| crystal | space group | system | theory | remark | result | lab value |
|---|---|---|---|---|---|---|
| tetragonal Fe2B | I4/mcm | - | PBEsol | - | near-Fermi-level density of states (DOS, window half-width ≈ 0.4 eV) 0.878 states/eV per atom; DOS spin polarization near E_F -6.10 %; largest local magnetic moment (spin contribution) 1.678 μ_B | ordered moment = 1.9 μB (tetragonal CuAl2-type, for Fe) |
| Mg₃Si₂GeN₆ | #157 | - | PBEsol | - | ρ 3.526 g/cm³; average nearest-neighbor distance ⟨d_NN⟩ 1.802 Å; a-axis length 5.415 Å; lattice parameter c 5.300 Å; average distance from Ge to the nearest atom 1.752 Å; average distance from Si to the nearest atom 1.645 Å | - |
| SnC3Si20 | P3m1 | - | PBE | - | near-Fermi-level density of states (DOS, window half-width ≈ 0.4 eV) 0.135 states/eV per atom | - |
| PtPd | - | (100) slab, ~9 Å thick ({111} of the parent cubic lattice), outermost Pd replaced by Co | PBE | - | near-Fermi-level density of states (DOS, window half-width ≈ 0.2 eV) 1.517 states/eV per atom; DOS spin polarization near E_F -60.62 %; largest local magnetic moment (spin contribution) 2.153 μ_B | - |
| ordered In₀.₃₇₅Al₀.₆₂₅P | #8 | Sb dopant on a P site (SbP) (site 8 of 8), substituted fraction x = 1/16 | PET-OMat-S (machine-learned potential) | - | energy of substitution 1.12 eV | - |
| ordered Zr₀.₅Ti₀.₅Si | #26 | (0 1 0) surface plane, 15.4 Å thick layer | PW91 | doubtful: it includes the strain energy of another functional's geometry | γ_surf 2.22 J/m2 | - |
| WCr2P3 | P-6m2 | Pb substituting for Cr, 1 in 8 | r2SCAN+rVV10 | - | near-Fermi-level density of states (DOS, window half-width ≈ 0.4 eV) 0.509 states/eV per atom | - |
| B20 NiSi | #198 | (0 0 1) surface plane, 11.2 Å thick layer | PBEsol | - | near-Fermi-level density of states (DOS, window half-width ≈ 0.2 eV) 0.343 states/eV per atom | - |
| TiNiSi₂ | #31 | (1 0 0) surface plane, 7.6 Å thick layer | r2SCAN | - | electron work function 4.36 eV | - |
| ordered Hf₀.₇₅Zr₀.₂₅N | #221 | - | PBEsol | - | longitudinal sound velocity v_l (polycrystalline) 6.449 km/s; transverse elastic wave velocity in the polycrystal 3.712 km/s; θ_D from elastic constants 544.8 K | - |
| W2Se3Te | P21/m | sheet, 1 layer | optB86b-vdW | doubtful | E_vac − E_VBM 5.34 eV | - |
| CsKSiF6 | F-43m | - | LAK | - | effective mass of electrons 0.54 m_0 | - |
| HfTa₂NbC₄ | #139 | - | PBEsol | - | a-axis length 4.480 Å; lattice parameter c 8.956 Å | - |
| CdBiO₂Br | #11 | (0 1 0) surface plane, 4.2 Å thick layer | HSE06 | - | EA 3.24 eV | - |
| C16 Zr₂Ni | - | Ag dopant on a Ni site (AgNi), with 25% silver | r2SCAN | - | near-Fermi-level density of states (DOS, window half-width ≈ 0.4 eV) 1.109 states/eV per atom | - |
| CaCH₂O₃Cl | #12 | neutral Cl vacancy (VCl), 32-atom supercell, elemental reference states | r2SCAN | doubtful: it includes the strain energy of another functional's geometry | formation energy 4.05 eV | - |
| cubic Laves phase ZrFe₂ | - | neutral Fe vacancy (VFe), 24-atom supercell | PBEsol | - | near-Fermi-level density of states (DOS, window half-width ≈ 0.4 eV) 1.023 states/eV per atom; DOS spin polarization near E_F -11.96 %; largest local magnetic moment (spin contribution) 1.662 μ_B | - |
| NbS₂ | #194 | neutral H interstitial (Hᵢ), Nb-rich case, periodic cell with 24 atoms | PBE+D3(BJ) | - | formation energy -0.48 eV | - |
| Ti4Al2CN | P-3m1 | (10-10) surface, 10.4 Å film | LDA | doubtful: it includes the strain energy of another functional's geometry | γ_surf 3.00 J/m2 | - |
| Sc3SnC | Pm-3m | neutral Sc interstitial, 35-atom cell | PBEsol | - | near-Fermi-level density of states (DOS, window half-width ≈ 0.4 eV) 0.564 states/eV per atom | - |
| YZn₅ | #191 | Lu dopant on an Y site (LuY), with 16.7% lutetium | PBE | - | near-Fermi-level density of states (DOS, window half-width ≈ 0.4 eV) 0.331 states/eV per atom | - |
| AgAl | #187 | - | PBE | doubtful: it includes the strain energy of another functional's geometry | formation enthalpy -0.04 eV per atom | - |
| ZrSe₃ | #11 | two-dimensional crystal, 1 monolayer | r2SCAN | - | calculated direct band gap 0.887 eV | - |
| AlNb₂ | #194 | (112̄0) surface plane, 4.6 Å thick layer | PBEsol | - | average nearest-neighbor distance ⟨d_NN⟩ 2.674 Å; slab thickness d between the centres of the outermost atoms 2.847 Å; closest atom–atom distance 2.658 Å | - |